Within DFT (PBEsol), trigonal Al2Ga4N3P3 (P3m1) (under an applied pressure of 6 GPa) is found to have a mean atomic volume of 14.6 Å3/atom. SnSe (P63/mmc) was studied in r2SCAN+rVV10, where its mean atomic volume equals 27.0 Å3/atom. Experimentally, SnSe (Fm-3m) has a volume of 27.27 Å³/atom (diffraction). Within MACE-MPA-0+D3(BJ) (machine-learned potential), tetragonal gallium orthoniobate (P-4m2) is found to have a formation energy per atom of -2.35 eV per atom. Within DFT (PBE), tetragonal ordered Ba0.5Sr0.5RuO3 (P4/mmm) is found to have a net magnetization of 0.38 μB per atom. A sheet of ordered NbSe1.5S0.5 (strained +0.75% along both in-plane axes) was studied in PET-MAD-S 1.6 (machine-learned potential), where its strain-induced change in total energy equals 1.311 meV/atom and its average in-plane stress σ2D (+ tensile, − compressive) equals 0.801 N/m. Within GFN1-xTB (tight binding), trigonal ordered Si0.5Ge0.5 (P3m1) is found to have a mean atomic volume of 23.1 Å3/atom. Within PET-OMat-S (machine-learned potential), cubic intermetallic MnCoNi2 (F-43m) is found to have a softest optical mode frequency at q = 0 (negative if unstable) of 184.3 cm^-1. Within rev-vdW-DF2, MgGeTe3 (Pm) (-1.2% biaxial strain in the (001) plane) is found to have a calculated VBM–CBM gap of 0.20 eV. trigonal ordered W0.5Mo0.5S1.5Se0.5 (P3m1) (-4.5% equibiaxial strain in (0001)) was studied in DFT-LDA, where its calculated minimum direct band gap equals 1.418 eV. Within DFT (PBEsol), wolframite-type scandium orthotantalate is found to have a shortest bond length from Sc to its first coordination sphere of 2.070 Å and a maximum distance from Sc to its first-shell neighbors of 2.164 Å. CaRuO3 (Cmcm) was studied in SevenNet-0 (machine-learned potential), where its incompressibility equals 143 GPa. Within SevenNet-0 (machine-learned potential), Li2RbBiI6 (Fm-3m) is found to have a softest optical mode frequency at q = 0 (negative if unstable) of 13.81 cm^-1. Cd2SSe (R-3m) was studied in PET-MAD-S 1.6 (machine-learned potential), where its mean atomic volume equals 21.5 Å3/atom. cubic indium mononitride (under biaxial strain of -2.4% in the (001) plane, other dimensions fixed) was studied in PET-MAD-S 1.6 (machine-learned potential), where its strain-induced change in total energy equals 17.33 meV/atom and its half-trace of the in-plane stress tensor (compression negative) equals -7.824 GPa. Within DFT (PBEsol), B2 RuSc (Pm-3m) is found to have a unit-cell parameter a of 3.169 Å, a density of 7.620 g cm⁻³ and a nearest-neighbor distance averaged over all atoms of 2.744 Å. In the lab, it shows a = 3.203 Å (CsCl type) and a density of 7.4 g/cm³ (B2). Within DFT (PBEsol), orthorhombic Mg3Hf2O7 (magnesium hafnium oxide) (Cmc21) (+4.5% equibiaxial strain in (001)) is found to have an electron band mass of 0.40 m_0. rutile (titanium(IV) oxide) (under uniaxial strain of +2% in the [100] direction) was studied in DFT (PBEsol) (remark: doubtful), where its static relative permittivity equals 573.7. In the lab, unstrained TiO2 (rutile, P42/mnm) shows a static permittivity of 114 (pigment). cubic germanium antimonide (Pm-3m) was studied in r2SCAN meta-GGA, where its near-Fermi-level density of states (DOS, window half-width ≈ 0.2 eV) equals 0.503 states/eV per atom and its mean Fermi velocity ⟨vF⟩ equals 14.77 10⁵ m/s. Within DFT-LDA, rock-salt indium monoantimonide (Fm-3m) (remark: without LO-TO splitting) is found to have a highest phonon wavenumber at q = 0 (without LO–TO splitting) of 109 cm^-1. Experiment gives InSb (zincblende, F-43m) a highest zone-centre phonon of 179.6 cm⁻¹ (300 K, polarized micro-Raman). Within MACE-MPA-0 (machine-learned potential), monoclinic ordered ScGa0.5Al0.5O3 (Cm) is found to have a G_Hill of 63.93 GPa and a VRH-averaged elastic modulus E of 164.4 GPa. Within DFT (PBE), monoclinic ordered Ge0.5Si1.5C3 (Cm) (under biaxial strain of +2% in the (001) plane, other dimensions fixed) is found to have a calculated VBM–CBM gap of 0.00 eV. A sheet of VSnSe4 was studied in DFT (PBE), where its near-Fermi-level density of states (DOS, window half-width ≈ 0.2 eV) equals 0.476 states/eV per atom. Within r2SCAN meta-GGA, tetragonal ordered CdSe0.2Te0.8 (I-4) (under uniaxial strain of +4.5% in the [110] direction) is found to have a calculated VBM–CBM gap of 1.10 eV. In the lab, unstrained CdSe0.2Te0.8 (alloy, F-43m) shows a band gap of 1.43 eV (photoluminescence). GaAlPSb (P3m1) was studied in PET-OMat-S (machine-learned potential), where its formation energy per atom equals -0.28 eV per atom. hexagonal AlB5N6 (P-62m) was studied in rVV10, where its mean atomic volume equals 9.8 Å3/atom. Within WC, D03 triiron silicide is found to have a net magnetization of 1.21 μB per atom. As measured, it has a saturation moment per atom of 1.2 μB (saturation magnetization). monoclinic ZrSnCl8 (zirconium tin chloride) (P2) was studied in PBE+D3(BJ), where its calculated VBM–CBM gap equals 2.42 eV. Within DFT (PBEsol), Ba2ZrSnO6 (P4/mmm) (-3% uniaxial strain along [001], other dimensions held) is found to have a calculated VBM–CBM gap of 2.75 eV. In the lab, unstrained BaZr0.5Sn0.5O3 (alloy, Pm-3m) shows a band gap of 4.2 eV (UV-vis diffuse reflectance at room temperature). Within DFT (PBE), rhombohedral Ca2Hg3Ge (calcium mercury germanide) (R-3m) (under uniaxial strain of +2% in the [11-20] direction) is found to have a unit-cell parameter a of 5.875 Å, a c-axis lattice parameter of 15.08 Å, a density of 8.220 g cm⁻³, a nearest-neighbor distance averaged over all atoms of 3.105 Å, a shortest bond length from Ge to its first coordination sphere of 3.036 Å and a maximum distance from Ge to its first-shell neighbors of 3.041 Å. Within TPSS, fluorite-type germanium oxide (remark: doubtful: it includes the strain energy of another functional's geometry) is found to have a relative energy E_rel (reference: Pccn structure) of 403.0 meV/atom. Within r2SCAN meta-GGA, wurtzite InP (P63mc) (remark: without LO-TO splitting) is found to have a highest phonon wavenumber at q = 0 (without LO–TO splitting) of 332 cm^-1. In experiments on InP (zinc blende (B3), F-43m), the highest zone-centre phonon is 306.9 cm⁻¹ (confocal micro-Raman). CSi3O8 (P3m1) was studied in DFT-LDA (remark: doubtful), where its hole effective mass (harmonic mean over directions) equals 1.358 m_0.